* GeSi5C5Sn (#143), substitutional vanadium impurity at the Si site (site 1 of 3), 1/15 substitution: LDA (remark: doubtful) calculated widest gap near the Fermi level 0.706 eV
* Mg8LaSb6 (#148): WC calculated band gap 0.00 eV
* SrHf2N3 (#71): OFR2 density of states within about 0.4 eV of the Fermi level 0.256 states/eV per atom
* Sc2NiAs (#38), (010)-oriented surface, d_slab = 7.3 Å: PBEsol surface energy 1.71 J/m²
* CsCl2 (#12), (010)-oriented surface, d_slab = 11.8 Å: HSE03 calculated smallest direct gap 2.454 eV
* Hf3S2SeTe3 (#157), two-dimensional structure, thickness of 2 layers: r²SCAN+D3(BJ) electron affinity 4.70 eV
* tetragonal potassium borohydride, (001)-oriented surface, d_slab = 6.5 Å: HSE06 ionization potential 7.56 eV
* Ta4W3Mo (Pmmm), Hf substituting for Ta (next to 4 Mo and 4 W), 1 in 16: OFR2 density of states within about 0.4 eV of the Fermi level 0.845 states/eV per atom
* ThCuPO (#129), (100)-oriented surface, d_slab = 7.7 Å: HSE06 calculated band gap 0.52 eV
* Ba2Pt4Ga3Sb (#21): SCAN+rVV10 density of states within about 0.4 eV of the Fermi level 0.392 states/eV per atom
* LiCa5Zn5Sn (#44): PET-MAD-S 1.6 (machine-learned potential) formation energy -0.29 eV per atom
* Ti6BP2 (P-62m), (10-10) surface, 16.9 Å film: r2SCAN surface energy 2.40 J/m²
* AuAgIn4 (#123), (101)-oriented surface, d_slab = 3.8 Å: r2SCAN calculated band gap 0.00 eV
* PdAu3In2 (#12), (100)-oriented surface, d_slab = 17.8 Å: BEEF-vdW density of states within about 0.2 eV of the Fermi level 0.321 states/eV per atom
* In12GaSn3 (P4/mmm), neutral Sn vacancy (site 2 of 2), 32-atom cell: PBEsol density of states within about 0.4 eV of the Fermi level 0.489 states/eV per atom
* Cd2SnO4 (cadmium stannate) (#12): mBEEF mean electron effective mass 0.21 electron masses [experimental value: Cd2SnO4 (alloy, Fd-3m): electron mass = 0.35 m_e (film, Drude fit of reflectance and transmittance)]
* NiBi2 (#205), (001)-oriented surface, d_slab = 9.7 Å: LDA density of states within about 0.2 eV of the Fermi level 0.553 states/eV per atom
* YAlGeO5 (Pbam): MACE-MPA-0 (machine-learned potential) formation energy -2.91 eV per atom
* BaTiV2O8 (#12): r2SCAN lowest optical phonon at the zone centre (negative if imaginary) 43.37 cm⁻¹
* Sc3Rh4Cu (#166), (10-10)-oriented surface, d_slab = 6.4 Å: rev-vdW-DF2 density of states within about 0.2 eV of the Fermi level 0.558 states/eV per atom
* ZrTa3Pt2Ge4 (#8): SevenNet-0 (machine-learned potential) volume 17.3 Å³ per atom
* LaRu2GeN (#63): PET-MAD-S 1.6 (machine-learned potential) bulk modulus 154 GPa
* CaLa2Ni2 (#65), (100)-oriented surface, d_slab = 4.1 Å: HSE06 work function 2.11 eV
* ordered SrAg2In1.5Al0.5 (#115), neutral antisite Al on the Ag sublattice (site 3 of 3), 30-atom cell, μ_i = μ_i(pure element): r2SCAN formation energy -0.02 eV